Computed values

Within PBEsol, Hf (Im-3m) is found to have a volume per atom of 21.3 Å³ per atom. Experimentally, Hf (P63/mmc) has a volume of 22.38 Å³/atom (diffraction).
Ir4 Mn1 (I4/m) was studied in MACE-MPA-0 (machine-learned potential) (remark: not the ground state), where its volume per atom equals 14.1 Å³ per atom.
Within r²SCAN+SOC, a silicon-on-arsenic substitution (Si(As)) (next to 6 Hf) in As2 Bi2 Hf3 Zr1 (P3m1) (1 in 8) is found to have an electronic density of states near the Fermi level (within about 0.4 eV) of 0.345 states/eV per atom.
In1 Sb1 Te4 (C2/m) was studied in PET-OMAD-S (machine-learned potential), where its GH equals 12.39 GPa, its Young's modulus E in the Hill approximation equals 34.34 GPa, its ν_VRH equals 0.386, its longitudinal sound speed in the polycrystalline material equals 3.106 km/s, its polycrystalline transverse sound velocity equals 1.339 km/s and its ΘD (elastic) equals 145.1 K.
Cd1 Mg1 S1 Se1 (Pmc21) was studied in HSE06, where its calculated maximum gap around the Fermi energy equals 2.839 eV and its calculated energy gap between occupied and unoccupied states equals 2.839 eV.
Within r2SCAN, Pt1 Ti2 (I4/mmm) is found to have an electronic density of states near the Fermi level (within about 0.4 eV) of 0.645 states/eV per atom.
Within MACE-MPA-0 (machine-learned potential), Ba3 Hf2 O7 (I4/mmm) is found to have a volume per atom of 16.2 Å³ per atom.
Within OFR2, an arsenic-on-antimony substitution (As(Sb)) (site 1 of 3) in Ga7 P4 Sb3 (Cm) (1 in 9) (remark: doubtful: it includes the strain energy of another functional's geometry) is found to have a ΔE_sub of -0.79 eV.
Mo1 S8 Ta1 Ti2 (Imm2) was studied in r²SCAN+D3(BJ), where its electronic density of states near the Fermi level (within about 0.4 eV) equals 0.365 states/eV per atom.
A neutral copper interstitial defect (Cu(i)) in S1 Se3 Ta1 W1 (P-3m1) (36-atom cell, from the pure elements) was studied in HSE06 (remark: doubtful: it includes the strain energy of another functional's geometry), where its formation energy equals 0.66 eV.
Within r2SCAN, the Ca4 Pb1 Te5 (110) surface (I4/mmm) (9.5 Å film) is found to have a surface energy γ of 0.34 J m⁻².
Al2 Y3 (P4/mbm) was studied in HSE06, where its electronic density of states near the Fermi level (within about 0.4 eV) equals 0.798 states/eV per atom.